DFT results

| Compound | Space group | Case | Theory | Remark | Result | measured |
|---|---|---|---|---|---|---|
| (111)-oriented Cu3Au-type Ni3Mn surface | - | 6.1 Å film | PW91 | - | magnetic moment 1.36 μ_B/atom | - |
| Hg3Zn3Se3Te2S | P31m | neutral Hg interstitial, 36-atom cell | HSE | - | theoretical largest gap near E_F 0.700 eV; theoretical gap between the highest occupied and lowest unoccupied levels 0.700 eV | - |
| 2H epsilon-GaSe | - | substitutional Cd impurity at the Ga site (site 1 of 2), 1 in 16 | r²SCANh | doubtful | total magnetic moment per cell 0.500 Bohr magnetons; maximum local spin moment 0.068 Bohr magnetons | - |
| MgCd2SeTe2 | P3m1 | - | PET-MAD-S 1.6 (machine-learned potential) | - | minimum optical phonon frequency ω_min at the Γ point (imaginary modes negative) 27.37 cm-1 | - |
| In3P2As | I-4m2 | - | GGA-PBEsol | - | shear modulus (VRH average) 30.25 GPa; modulus of elasticity (Hill average) 78.24 GPa; elastic stiffness c11 110.3 GPa; elastic stiffness c12 29.11 GPa; elastic stiffness c13 49.85 GPa; elastic stiffness c33 89.37 GPa | - |
| (001)-oriented alpha-cristobalite GeO2 surface | P41212 | 9.1 Å film | HSE | - | theoretical energy gap 3.75 eV | bulk GeO2 (rutile, P42/mnm): band gap = 4.68 eV |
| Co2GeSi | P21 | - | DFT-LDA | doubtful: it includes the strain energy of another functional's geometry | formation energy per atom -0.53 eV atom⁻¹ | - |
| TiVTe4 | P2/m | freestanding sheet, 2 layers | DFT-LDA | - | near-Fermi-level density of states (DOS, window half-width ≈ 0.2 eV) 0.680 states/eV per atom; DOS spin polarization near E_F 30.77 %; maximum local spin moment 0.831 Bohr magnetons | - |
| (11-20)-oriented SrPtAs surface | P63/mmc | 6.3 Å film | DFT-LDA | doubtful | near-Fermi-level density of states (DOS, window half-width ≈ 0.4 eV) 0.868 states/eV per atom | - |
| MnAu2Al | Fm-3m | (110) surface, 9.0 Å film | LDA (VWN) | - | magnetic moment 1.03 μ_B/atom | - |
| Sc2AlAs3 | Immm | (001) surface, 17.2 Å film | GGA-PBEsol | - | workfunction 4.19 eV | - |
| (110)-oriented AgPbSn surface | Fmmm | 4.9 Å film | GGA-PBEsol | - | surface energy per unit area 0.56 J m⁻² | - |
| Ge3C | P3m1 | substitutional In impurity at the Ge site (next to 4 Ge), 1 in 27 | GFN1-xTB (tight binding) | - | near-Fermi-level density of states (DOS, window half-width ≈ 0.4 eV) 0.125 states/eV per atom | - |
| (111)-oriented Fe surface | Fm-3m | 3.9 Å film | GGA-PBE | - | surface energy per unit area 2.54 J m⁻² | Fe (δ, Im-3m): mean surface energy = 2.22 J/m² (high temperature, near melting point) |
| NaLiAl2O4 | C2/m | - | GGA-PBEsol | - | cell length a 10.22 angstrom; unit-cell edge length b 2.842 angstrom; c 4.934 angstrom | - |
| orthorhombic PdGe | - | - | optB88-vdW | - | mean atomic volume 17.1 Å³/atom | volume = 15.75 Å³/atom (diffraction) |
| (010)-oriented NiGe surface | Pmmn | 8.4 Å film | r²SCAN | doubtful: it includes the strain energy of another functional's geometry | surface energy per unit area 1.21 J m⁻² | - |
| Co2ZnSn | P4/mmm | (110) surface, 6.4 Å film | RPBE | - | theoretical energy gap 0.00 eV | - |
| TaTi3Si4 | Pmmm | - | r²SCAN | - | near-Fermi-level density of states (DOS, window half-width ≈ 0.4 eV) 0.527 states/eV per atom | - |
| ScAlN2 | Cm | substitutional Ti impurity at the Sc site (site 3 of 3), 1 in 6 | PET-OMat-S+D3(BJ) (machine-learned potential) | - | ΔE_sub 0.54 eV | - |
| BaSrTi2O6 | R3m | - | rigid-ion Morse (force field) | doubtful | mean atomic volume 12.5 Å³/atom | - |
| AlAs | - | (10-10) surface slab, about 14 Å thick, with Sb for the outermost As | HSE | - | conduction band minimum below the vacuum level 3.54 eV | - |
| (001)-oriented TiRuSi surface | Pnma | 10.9 Å film | GGA-PBE | - | workfunction 3.62 eV | - |
| LiPSe2 | Cc | neutral Li on the P site, under +2.4% of biaxial strain in the (100) plane (on the ordered crystal's own axes), 32-atom cell | GGA-PBE | - | theoretical largest gap near E_F 0.212 eV; theoretical gap between the highest occupied and lowest unoccupied levels 0.083 eV | - |